First-principles data

TaFeB4 (P6/mmm)
functional: r2SCAN
magnetization M: 0.0 μ_B/atom

YScZr2Sb2 (I4mm)
functional: r2SCAN
enthalpy of formation: -0.9 eV atom⁻¹

Ca₃PbPo₄ (Pmmm)
functional: r2SCAN+rVV10
average atomic basin volume of calcium from Bader analysis: 15.5 Å^3
average atomic basin volume of lead from Bader analysis: 28.2 Å^3
average atomic basin volume of polonium from Bader analysis: 51.3 Å^3

Pd₉Pt₂Zn (P4/mmm)
functional: r2SCAN
density of states at the Fermi level with spin-orbit coupling: 1.38 per eV per atom

NaAu(IO₃)₄ (P1)
functional: HSE06
calculated bandgap energy: 3.6 eV
experiment: band gap 2.6 eV

Fe₂Ni₈Sn (C2/m)
functional: r2SCAN
absolute local spin moment on Fe including SOC: 3.10 μB
net spin moment μ_S from a spin-orbit calculation: 10.24 μB per formula unit

FrTaN₂ (I4̄2d)
functional: r2SCAN
m_e* (∥ ab): 0.49 m_e
electron effective mass along c: 0.68 m_e

NaLi₂PuBr₈ (P1̄)
functional: r2SCAN+rVV10
volume: 30 Å³/atom